Calculated properties

Formula, Symmetry, System, Method, Remark, Result, lab value
rhombohedral SbI3, R-3, -, B3LYP, it relaxed far from the starting structure, unit-cell parameter a 8.518 Å; lattice constant c 32.812 Å, "a = 7.505, c = 20.966 Å (rhombohedral, 300 K, hexagonal setting, synchrotron powder XRD)"
PdSe, P4_2/mbc, based on the r2SCAN crystal structure, "PBEsol+DMFT at 600 K with a fixed double counting, paramagnetic", -, calculated energy gap 0.4 eV, PdSe (P42/m): band gap 0.2 eV (thermal gap)
Zn2PN3, Cmc2_1, -, PBEsol, -, mean atomic volume 10 Å³ per atom, -
InSb2Se4Br, C2/m, -, BEEF-vdW, -, unit-cell parameter a 21.682 Å; length of lattice vector b 4.092 Å; lattice constant c 12.594 Å; beta 119.62 °, "a = 20.772, b = 4.002, c = 11.939 Å (293 K, X-ray diffraction, on the paper's own axes)"